{"formula": "hexagonal Ca4N2ClI", "sg": "P-6m2", "xc": "PBEsol", "bulk modulus [GPa]": 60}
{"formula": "orthorhombic VWCu2", "sg": "Cmmm", "case": "on the lattice of VWIr2", "xc": "HISS+SOC", "density of states within about 0.2 eV of the Fermi level [states/eV per atom]": 0.671, "mean Fermi velocity [10⁵ m/s]": 3.415}
{"formula": "ZnO2", "sg": "Pa-3", "case": "+3% biaxial strain in the (001) plane", "xc": "HSE06", "volume [Å³ per atom]": 10.0}
{"formula": "trigonal Mg2Al2Te4Se", "sg": "P-3m1", "case": "+1% uniaxial strain along [1-100], other dimensions held", "xc": "vdW-DF2", "energy relative to the unstrained cell [meV/atom]": 0.527, "uniaxial stress, positive in tension [GPa]": 0.589}
{"formula": "Mn3Pt", "sg": "Pm-3m", "xc": "PBEsol", "lattice constant a [Å]": 3.592, "density [g/cm³]": 12.89, "mean distance to the nearest neighbour [Å]": 2.540}
{"formula": "trigonal La2CF2", "sg": "P-3m1", "xc": "r²SCAN", "lowest optical phonon at the zone centre (negative if imaginary) [cm⁻¹]": 90.55}
{"formula": "tetragonal Ag2CdSe4", "sg": "I4_1/a", "xc": "rMS-RPBEl", "energy of formation [eV per atom]": 0.01}
{"formula": "δ-MoN", "sg": "P63mc", "xc": "r²SCAN", "volume [Å³ per atom]": 10.0, "measured": "volume = 10.01 Å³/atom (diffraction)"}
{"formula": "rocksalt InSe", "sg": "Fm-3m", "case": "+2.25% biaxial strain in the (001) plane", "xc": "r²SCAN", "lowest optical phonon at the zone centre (negative if imaginary) [cm⁻¹]": 56.87}
{"formula": "tetragonal TiAg2", "sg": "P4/nmm", "xc": "PBEsol+DMFT", "largest lasting moment of a d shell in the paramagnet [μB]": 0.095, "largest instantaneous moment of a d shell [μB]": 1.674, "mass enhancement of the quasiparticles": 1.134}
{"formula": "orthorhombic Zr4RuCu", "sg": "Cmmm", "xc": "PBEsol+DMFT", "largest lasting moment of a d shell in the paramagnet [μB]": 0.100, "largest instantaneous moment of a d shell [μB]": 1.475, "mass enhancement of the quasiparticles": 1.027}
{"formula": "Ta2WNi", "sg": "P4/mmm", "xc": "PBEsol", "volume [Å³ per atom]": 15.4}
{"formula": "orthorhombic MoWGe2Si2", "sg": "Cmmm", "xc": "r²SCAN", "electron-phonon coupling constant λ": 0.089, "electrons' mean free path at 300 K [nm]": 37.22}
{"formula": "rhombohedral In2CO", "sg": "R-3m", "xc": "HSE06", "remark": "without LO-TO splitting", "top optical phonon [cm⁻¹]": 555}
{"formula": "tetragonal HfTa2WO10", "sg": "P4mm", "xc": "HSE06", "energy of formation [eV per atom]": -2.73}
{"formula": "Ga2Al2AsSb3", "sg": "P3m1", "case": "+2% biaxial strain in the (11-20) plane", "xc": "r²SCAN+SOC", "density of states within about 0.2 eV of the Fermi level [states/eV per atom]": 0.019, "energy relative to the unstrained cell [meV/atom]": 8.315, "mean in-plane stress, positive in tension [GPa]": 2.361}